Calculated properties

Compound, Symmetry, Theory, Remark, Result, experimental value
Pd4SeO3, "I-42m, tetragonal", MACE-MPA-0 (machine-learned potential), -, "Voigt–Reuss–Hill shear modulus 26.13 GPa; isotropic Young's modulus in the Voigt–Reuss–Hill (VRH) scheme 72.87 GPa; ω_max(Γ) of the simulation cell 452.7 cm^-1; energy of mixing ΔE_mix (reference states: PdO and PdSe, both in space group P42/mmc) 108.8 meV atom⁻¹; VRH Poisson's ratio 0.394; longitudinal sound velocity vl (polycrystalline) 4.412 km s⁻¹", -
Li2HCl, "R-3m, rhombohedral", PET-MAD-S 1.6 (machine-learned potential), -, Voigt–Reuss–Hill shear modulus 14.63 GPa; isotropic Young's modulus in the Voigt–Reuss–Hill (VRH) scheme 37.92 GPa; elastic stiffness coefficient c11 64.57 GPa; elastic stiffness coefficient c12 28.49 GPa; elastic stiffness coefficient c13 7.57 GPa; elastic stiffness coefficient c33 64.86 GPa, -
NbTaLiNaO6, "R3, rhombohedral", MACE-MPA-0 (machine-learned potential), -, Voigt–Reuss–Hill shear modulus 56.49 GPa; isotropic Young's modulus in the Voigt–Reuss–Hill (VRH) scheme 142.2 GPa; elastic stiffness coefficient c11 182.2 GPa; elastic stiffness coefficient c12 49.22 GPa; elastic stiffness coefficient c13 56.73 GPa; elastic stiffness coefficient c33 195.1 GPa, -
Ti3HfN4Cl4, "Cmm2, orthorhombic", PET-OMAD-S+D3(BJ) (machine-learned potential), -, Voigt–Reuss–Hill shear modulus 39.67 GPa; isotropic Young's modulus in the Voigt–Reuss–Hill (VRH) scheme 95.85 GPa, -
galena (PbS), Fm-3m, rev-vdW-DF2, -, Voigt–Reuss–Hill shear modulus 29.93 GPa; isotropic Young's modulus in the Voigt–Reuss–Hill (VRH) scheme 75.33 GPa; elastic stiffness coefficient c11 124.3 GPa; elastic stiffness coefficient c12 15.76 GPa; elastic stiffness coefficient c44 19.63 GPa; VRH Poisson's ratio 0.258, "shear modulus = 33 GPa (cubic, polycrystal, 293 K, isotropic average from single-crystal data), Young's modulus = 84 GPa (cubic, polycrystal, 293 K), C11 = 127 GPa (rock salt, 300 K), C12 = 29.8 GPa (galena, single crystal, 298 K), C44 = 25 GPa (galena, single crystal, 298 K), Poisson's ratio = 0.267 (treated as isotropic solid)"
AlYO3, "R32, rhombohedral", GGA-PBE, -, Voigt–Reuss–Hill shear modulus 73.81 GPa; isotropic Young's modulus in the Voigt–Reuss–Hill (VRH) scheme 193.6 GPa; elastic stiffness coefficient c11 303.5 GPa; elastic stiffness coefficient c12 144.8 GPa; elastic stiffness coefficient c13 111.9 GPa; elastic stiffness coefficient c33 225.1 GPa, -
PdPt2IrSi4, "Pm, monoclinic", PET-OMat-S (machine-learned potential), -, Voigt–Reuss–Hill shear modulus 73.43 GPa; isotropic Young's modulus in the Voigt–Reuss–Hill (VRH) scheme 193.6 GPa, -
Cd2TeSe, "P-4m2, tetragonal", PET-MAD-S 1.6 (machine-learned potential), -, "Voigt–Reuss–Hill shear modulus 13.58 GPa; isotropic Young's modulus in the Voigt–Reuss–Hill (VRH) scheme 36.75 GPa; ω_max(Γ) of the simulation cell 165.2 cm^-1; energy of mixing ΔE_mix (reference states: CdTe and CdSe, both in space group F-43m) 13.56 meV atom⁻¹; VRH Poisson's ratio 0.353; longitudinal sound velocity vl (polycrystalline) 3.271 km s⁻¹", -
Mg2GaAlIn2O8, "Pm, monoclinic", SevenNet-0 (machine-learned potential), -, "Voigt–Reuss–Hill shear modulus 55.19 GPa; isotropic Young's modulus in the Voigt–Reuss–Hill (VRH) scheme 147.2 GPa; ω_max(Γ) of the simulation cell 637.5 cm^-1; energy of mixing ΔE_mix (reference states: InGaMgO4 and InAlMgO4, both in space group R3m) -1.860 meV atom⁻¹; VRH Poisson's ratio 0.333; longitudinal sound velocity vl (polycrystalline) 6.603 km s⁻¹", -
HgTe, "F-43m, cubic", r2SCAN meta-GGA, "doubtful: the k-mesh, or the interpolation on it, may be too coarse", Voigt–Reuss–Hill shear modulus 9.91 GPa; isotropic Young's modulus in the Voigt–Reuss–Hill (VRH) scheme 27.46 GPa; elastic stiffness coefficient c11 47.01 GPa; elastic stiffness coefficient c12 36.62 GPa; elastic stiffness coefficient c44 15.23 GPa; VRH Poisson's ratio 0.386, "shear modulus = 14.6 GPa (290 K, Hill average from single-crystal stiffnesses), Young's modulus = 39.4 GPa (290 K, Hill average from single-crystal stiffnesses), C11 = 54.8 GPa (zincblende, 290 K), C12 = 38.1 GPa (zincblende, 290 K), C44 = 21.1 GPa (zinc blende, 300 K), Poisson's ratio = 0.344 (isotropic average of measured elastic constants)"
Sr3Zn6SbAs5, P31m, PET-OMAD-S (machine-learned potential), -, "Voigt–Reuss–Hill shear modulus 30.82 GPa; isotropic Young's modulus in the Voigt–Reuss–Hill (VRH) scheme 78.17 GPa; ω_max(Γ) of the simulation cell 209.7 cm^-1; energy of mixing ΔE_mix (reference states: SrZn2Sb2 and SrZn2As2, both in space group P-3m1) 7.446 meV atom⁻¹; VRH Poisson's ratio 0.268; longitudinal sound velocity vl (polycrystalline) 4.152 km s⁻¹", -
Sn3Zn6La2, "P-62m, hexagonal", PET-OMat-S (machine-learned potential), -, Voigt–Reuss–Hill shear modulus 28.89 GPa; isotropic Young's modulus in the Voigt–Reuss–Hill (VRH) scheme 74.79 GPa; elastic stiffness coefficient c11 101.2 GPa; elastic stiffness coefficient c12 45.10 GPa; elastic stiffness coefficient c13 41.23 GPa; elastic stiffness coefficient c33 89.53 GPa, -
Na4ZnCdS4, I222, MACE-MPA-0 (machine-learned potential), -, Voigt–Reuss–Hill shear modulus 11.54 GPa; isotropic Young's modulus in the Voigt–Reuss–Hill (VRH) scheme 30.29 GPa; ω_max(Γ) of the simulation cell 286.3 cm^-1; VRH Poisson's ratio 0.312; longitudinal sound velocity vl (polycrystalline) 3.866 km s⁻¹; polycrystalline shear wave velocity 2.020 km s⁻¹, -
RbAsO3, "Pm-3m, cubic", MACE-MPA-0 (machine-learned potential), -, Voigt–Reuss–Hill shear modulus 87.52 GPa; isotropic Young's modulus in the Voigt–Reuss–Hill (VRH) scheme 203.6 GPa; elastic stiffness coefficient c11 189.0 GPa; elastic stiffness coefficient c12 56.53 GPa; elastic stiffness coefficient c44 105.4 GPa; VRH Poisson's ratio 0.163, -
chalcopyrite GaAgTe2, -, SevenNet-l3i5+D3(BJ) (machine-learned potential), -, Voigt–Reuss–Hill shear modulus 8.66 GPa; isotropic Young's modulus in the Voigt–Reuss–Hill (VRH) scheme 24.38 GPa; elastic stiffness coefficient c11 54.71 GPa; elastic stiffness coefficient c12 38.76 GPa; elastic stiffness coefficient c13 39.30 GPa; elastic stiffness coefficient c33 51.08 GPa, -
HfWS4, "Imma, orthorhombic", PET-OMAD-S (machine-learned potential), -, Voigt–Reuss–Hill shear modulus 32.81 GPa; isotropic Young's modulus in the Voigt–Reuss–Hill (VRH) scheme 83.27 GPa; ω_max(Γ) of the simulation cell 361.9 cm^-1, -
SnSi4C3Ge2, I-4m2, PET-OMat-S (machine-learned potential), -, Voigt–Reuss–Hill shear modulus 66.23 GPa; isotropic Young's modulus in the Voigt–Reuss–Hill (VRH) scheme 166.4 GPa; elastic stiffness coefficient c11 176.3 GPa; elastic stiffness coefficient c12 66.76 GPa; elastic stiffness coefficient c13 87.60 GPa; elastic stiffness coefficient c33 193.0 GPa, -
Co2CSe, "Pmn2_1, orthorhombic", MACE-MPA-0 (machine-learned potential), -, Voigt–Reuss–Hill shear modulus 33.65 GPa; isotropic Young's modulus in the Voigt–Reuss–Hill (VRH) scheme 91.87 GPa, -
HfTiSn2S8, C2/m, MACE-MPA-0 (machine-learned potential), -, "Voigt–Reuss–Hill shear modulus 24.28 GPa; isotropic Young's modulus in the Voigt–Reuss–Hill (VRH) scheme 61.93 GPa; ω_max(Γ) of the simulation cell 325.5 cm^-1; energy of mixing ΔE_mix (reference states: TiSnS4 and HfSnS4, both in space group Imma) 1.450 meV atom⁻¹; VRH Poisson's ratio 0.275; longitudinal sound velocity vl (polycrystalline) 4.248 km s⁻¹", -
TiSiO4, "I4_1md, tetragonal", MACE-MPA-0+D3(BJ) (machine-learned potential), -, Voigt–Reuss–Hill shear modulus 143.1 GPa; isotropic Young's modulus in the Voigt–Reuss–Hill (VRH) scheme 362.1 GPa; ω_max(Γ) of the simulation cell 880.7 cm^-1; VRH Poisson's ratio 0.266; longitudinal sound velocity vl (polycrystalline) 10.29 km s⁻¹; polycrystalline shear wave velocity 5.814 km s⁻¹, -
PdNi2Cs2Se4, "C2/m, monoclinic", SevenNet-0 (machine-learned potential), -, "Voigt–Reuss–Hill shear modulus 5.83 GPa; isotropic Young's modulus in the Voigt–Reuss–Hill (VRH) scheme 15.66 GPa; ω_max(Γ) of the simulation cell 253.7 cm^-1; energy of mixing ΔE_mix (reference states: Cs2Ni3Se4 and Cs2Pd3Se4, both in space group Fmmm) 2.734 meV atom⁻¹; VRH Poisson's ratio 0.344; longitudinal sound velocity vl (polycrystalline) 2.168 km s⁻¹", -
Bi2In2Ni3, "C2/m, monoclinic", MACE-MPA-0 (machine-learned potential), -, Voigt–Reuss–Hill shear modulus 26.60 GPa; isotropic Young's modulus in the Voigt–Reuss–Hill (VRH) scheme 69.85 GPa, -
TaTiO4, "Pmma, orthorhombic", PET-OMat-S (machine-learned potential), doubtful: it relaxed to a cell whose proportions differ from the given one's by over 8%, Voigt–Reuss–Hill shear modulus 23.60 GPa; isotropic Young's modulus in the Voigt–Reuss–Hill (VRH) scheme 65.34 GPa; ω_max(Γ) of the simulation cell 816.0 cm^-1, -
CuNaO2, "C2/m, monoclinic", SevenNet-l3i5 (machine-learned potential), -, Voigt–Reuss–Hill shear modulus 27.96 GPa; isotropic Young's modulus in the Voigt–Reuss–Hill (VRH) scheme 73.23 GPa; VRH Poisson's ratio 0.309; longitudinal sound velocity vl (polycrystalline) 4.987 km s⁻¹; polycrystalline shear wave velocity 2.620 km s⁻¹; θD from the mean sound velocity 380.2 K, -
Pd3PtGe2Si2, Pm, PET-MAD-S 1.6 (machine-learned potential), -, "Voigt–Reuss–Hill shear modulus 57.53 GPa; isotropic Young's modulus in the Voigt–Reuss–Hill (VRH) scheme 151.7 GPa; ω_max(Γ) of the simulation cell 362.1 cm^-1; energy of mixing ΔE_mix (reference states: Pd2GeSi and Pt2GeSi, both in space group Pmn21) -14.19 meV atom⁻¹", -
RuGe, "Pm-3m, cubic", GGA-PBE, -, Voigt–Reuss–Hill shear modulus 70.08 GPa; isotropic Young's modulus in the Voigt–Reuss–Hill (VRH) scheme 189.2 GPa; elastic stiffness coefficient c11 389.7 GPa; elastic stiffness coefficient c12 120.2 GPa; elastic stiffness coefficient c44 43.80 GPa; VRH Poisson's ratio 0.350, -
AlInO3, "C2/m, monoclinic", GGA-PBE, -, Voigt–Reuss–Hill shear modulus 64.80 GPa; isotropic Young's modulus in the Voigt–Reuss–Hill (VRH) scheme 168.7 GPa; VRH Poisson's ratio 0.301; longitudinal sound velocity vl (polycrystalline) 6.642 km s⁻¹; polycrystalline shear wave velocity 3.542 km s⁻¹; θD from the mean sound velocity 511.7 K, -
B2NP, R3m, GGA-PBEsol, -, Voigt–Reuss–Hill shear modulus 189.5 GPa; isotropic Young's modulus in the Voigt–Reuss–Hill (VRH) scheme 443.0 GPa; elastic stiffness coefficient c11 448.4 GPa; elastic stiffness coefficient c12 97.08 GPa; elastic stiffness coefficient c13 78.62 GPa; elastic stiffness coefficient c33 616.0 GPa, -
zincblende SnSi, -, r2SCAN meta-GGA, -, Voigt–Reuss–Hill shear modulus 41.10 GPa; isotropic Young's modulus in the Voigt–Reuss–Hill (VRH) scheme 101.6 GPa; mixing energy relative to Si and Sn in the Fd-3m structure 161.1 meV atom⁻¹; VRH Poisson's ratio 0.236; longitudinal sound velocity vl (polycrystalline) 5.171 km s⁻¹; polycrystalline shear wave velocity 3.038 km s⁻¹, -
Ni4Mn4Co4Cu3Fe, "I4mm, tetragonal", PET-OMat-S (machine-learned potential), -, "Voigt–Reuss–Hill shear modulus 57.19 GPa; isotropic Young's modulus in the Voigt–Reuss–Hill (VRH) scheme 154.0 GPa; ω_max(Γ) of the simulation cell 284.3 cm^-1; energy of mixing ΔE_mix (reference states: FeCoMnNi and CuCoMnNi, both in space group P4mm) -1.448 meV atom⁻¹; VRH Poisson's ratio 0.346", -
Al2InAs2Sb, "P3m1, trigonal", DFT-LDA, -, Voigt–Reuss–Hill shear modulus 30.26 GPa; isotropic Young's modulus in the Voigt–Reuss–Hill (VRH) scheme 77.76 GPa; elastic stiffness coefficient c11 102.3 GPa; elastic stiffness coefficient c12 40.40 GPa; elastic stiffness coefficient c13 34.06 GPa, -
Al6As5P, "Cm, monoclinic", PET-OMat-S (machine-learned potential), -, "Voigt–Reuss–Hill shear modulus 40.87 GPa; isotropic Young's modulus in the Voigt–Reuss–Hill (VRH) scheme 102.6 GPa; ω_max(Γ) of the simulation cell 397.0 cm^-1; VRH Poisson's ratio 0.255; theoretical Vickers hardness (Hv, empirical model) 6.171 GPa; longitudinal sound velocity vl (polycrystalline) 6.045 km s⁻¹", -